DFT results

[DFT-PBEsol] Sb2O5 in Fdd2, -2% biaxial strain in the (001) plane: static dielectric constant ε0 = 10 [experiment: Sb2O5 (phase not stated): static permittivity = 20 (anodic passive film on the metal)]
[DFT-PBEsol] MgAu₂Se₄ in I4₁/a, no. 88: computed band gap = 0.2 eV
[PET-OMat-S (machine-learned potential)] Zr2Pd4ZnAl in P-3m1: shear modulus (VRH average) = 45.24 GPa, Young's modulus (Voigt–Reuss–Hill average) = 122.5 GPa, elastic stiffness constant C11 = 208.8 GPa, elastic stiffness constant C12 = 117.6 GPa, elastic stiffness constant C13 = 90.83 GPa, elastic stiffness constant C33 = 238.2 GPa
[MACE-MPA-0+D3(BJ) (machine-learned potential)] Sr2ZrTiO6 in C2/m (remark: without LO-TO splitting): ω_max(Γ) = 798 cm-1
[DFT-PBEsol] Ba₂MgCaSe₄ in P2/m, no. 10: bulk modulus K = 47 GPa
[GW (G0W0 from r2SCAN)] KCd₂InSe₂S₂ in Fmm2, no. 42: computed band gap = 2.1 eV
[EAM (force field)] γ′-Ni3Al in Pm-3m, +2% uniaxial strain along [001], other dimensions held (remark: without LO-TO splitting): ω_max(Γ) = 368 cm-1
[r2SCAN+D3(BJ)] K2LuInO4 in P2/m: average volume per atom = 15 A^3/atom
[DFT-HSE06] NbCu₂ in P6/mmm, no. 191: Debye temperature from elastic constants = 436.7 K
[DFT-r2SCAN] MgCrO₄ (magnesium chromate) in Cmcm, no. 63: bulk modulus K = 73 GPa
[MACE-MPA-0 (machine-learned potential)] ordered AlP₀.₄As₀.₂Sb₀.₄ in R3m, no. 160: elastic stiffness constant C44 = 28.88 GPa, Poisson's ratio (Hill) = 0.313, HV (empirical estimate) = 4.679 GPa, longitudinal sound speed in the polycrystalline material = 5.709 km s⁻¹, transverse wave speed cT in a polycrystalline solid = 2.979 km s⁻¹, Debye temperature from elastic constants = 341.6 K
[PET-OMat-S (machine-learned potential)] MnCr₇ in I4/mmm, no. 139: bulk modulus K = 184 GPa
[r2SCAN+D3(BJ)] Bi₃ScSe₃Te₃ in R3m, no. 160 (remark: without LO-TO splitting): ω_max(Γ) = 244 cm-1
[DFT-HSE06] SrMgZnAl2 in Imm2: computed band gap = 0.0 eV
[PET-OMAD-S (machine-learned potential)] Ag2Al in Cmcm: average volume per atom = 16 A^3/atom
[Stillinger-Weber (force field)] 6H-ZnS in P63mc, at 1.5 GPa: average volume per atom = 19 A^3/atom [experiment: ZnS (16-layer polytype, P63mc) at ambient pressure: volume = 19.78 Å³/atom (diffraction)]